DFT results

Crystal, Space group, measured, Method, Remark, Result
chalcopyrite lithium gallium telluride, No. 122, highest zone-centre phonon = 340 cm⁻¹ (Raman and infrared spectra), hybrid DFT (HSE06), -, "ω of the strongest Raman line (ω > 50 cm⁻¹, HSE06) 119 cm-1; HSE06 differential Raman cross section per unit volume of the most intense peak above 50 cm⁻¹ 1830.9 10⁻⁹ per cm and steradian; total Raman scattering efficiency above 50 cm⁻¹ (HSE06, LO modes excluded) 4134.9 10⁻⁹ per cm and steradian; integrated intensity of the strongest Raman mode normalized to the total spectral area, calculated with HSE06 44 %; highest zone-centre vibrational wavenumber from HSE06, excluding the LO shift 308 cm-1"
Zn3Se2S, No. 9, -, hybrid DFT (HSE06), -, "ω of the strongest Raman line (ω > 50 cm⁻¹, HSE06) 178 cm-1; HSE06 differential Raman cross section per unit volume of the most intense peak above 50 cm⁻¹ 30.9 10⁻⁹ per cm and steradian; total Raman scattering efficiency above 50 cm⁻¹ (HSE06, LO modes excluded) 71.0 10⁻⁹ per cm and steradian; integrated intensity of the strongest Raman mode normalized to the total spectral area, calculated with HSE06 44 %; highest zone-centre vibrational wavenumber from HSE06, excluding the LO shift 303 cm-1"
InAl2N3, No. 36, -, hybrid DFT (HSE06), with a line 82% as strong at 444 cm⁻¹, "ω of the strongest Raman line (ω > 50 cm⁻¹, HSE06) 564 cm-1"
boron subarsenide (B6As), -, -, hybrid DFT (HSE06), with a line 82% as strong at 996 cm⁻¹, "ω of the strongest Raman line (ω > 50 cm⁻¹, HSE06) 315 cm-1"